First-principles data

At the HSE06+D3(BJ) level, a 2D sheet of triclinic Be2H3BO5 (P1) (1-layer) (remark: doubtful) shows an ionization potential (IP) of 5.38 eV.
According to DFT (PBEsol), a triclinic KHSe3(001) slab (P-1) (6.3 Å thick film) has an ionization potential (IP) of 4.96 eV.
According to HSE12s, a rhombohedral YLaAsSb(11-20) slab (R3m) (8.6 Å thick film) has an ionization potential (IP) of 3.87 eV.
According to hybrid DFT (HSE06), a rhombohedral ordered MgSe0.25Te0.75(11-20) slab (R3m) (11.2 Å thick film) has an ionization potential (IP) of 6.32 eV.
At the DFT (LDA) level, a rhombohedral YNaSSe(11-20) slab (R3m) (8.0 Å thick film) shows an ionization potential (IP) of 5.02 eV.
At the hybrid DFT (HSE06) level, the (11-20) surface of NaGeP (P63mc) (5.4 Å film) shows an ionization potential (IP) of 4.24 eV.
At the r²SCAN+D3(BJ) level, a 2D sheet of monoclinic Sn3TiS7Se (Pm) (1-layer) shows an ionization potential (IP) of 6.43 eV.
According to hybrid DFT (HSE06), a tetragonal RuCs2O2Cl4(100) slab (I4/mmm) (14.5 Å thick film) has an ionization potential (IP) of 7.54 eV.
According to DFT (LDA), the (010) surface of Ag2SnSSe2 (Cmc21) (3.6 Å film) has an ionization potential (IP) of 5.54 eV.
At the hybrid DFT (HSE06) level, an orthorhombic GaCsP(100) slab (Immm) (3.8 Å thick film) shows an ionization potential (IP) of 3.90 eV.
According to DFT (PBEsol), an ilmenite-type calcium stannate(11-20) slab (5.5 Å thick film) has an ionization potential (IP) of 6.09 eV. In the lab, CaSnO3 (Pnma) shows an ionisation energy of 8.207 eV (film, 17 nm, in situ UPS).
At the hybrid DFT (HSE06) level, an orthorhombic BiAsSe(110) slab (Pnma) (3.5 Å thick film) shows an ionization potential (IP) of 5.38 eV.
At the HLE16 level, a sheet of WMo3Se4Te4 (Cm) (2 layers) (remark: doubtful) shows an ionization potential (IP) of 6.70 eV.
According to r²SCAN+D3(BJ), a 2D sheet of monoclinic gallium monochloride (C2/m) (2 monolayers) has an ionization potential (IP) of 4.85 eV.
At the rMS-RPBEl level, a monoclinic PbCs2SbH(010) slab (P21/m) (9.3 Å thick film) shows an ionization potential (IP) of 2.45 eV.
According to DFT (PBEsol), a trigonal Cd2MgSSe2(11-20) slab (P3m1) (7.8 Å thick film) has an ionization potential (IP) of 5.70 eV.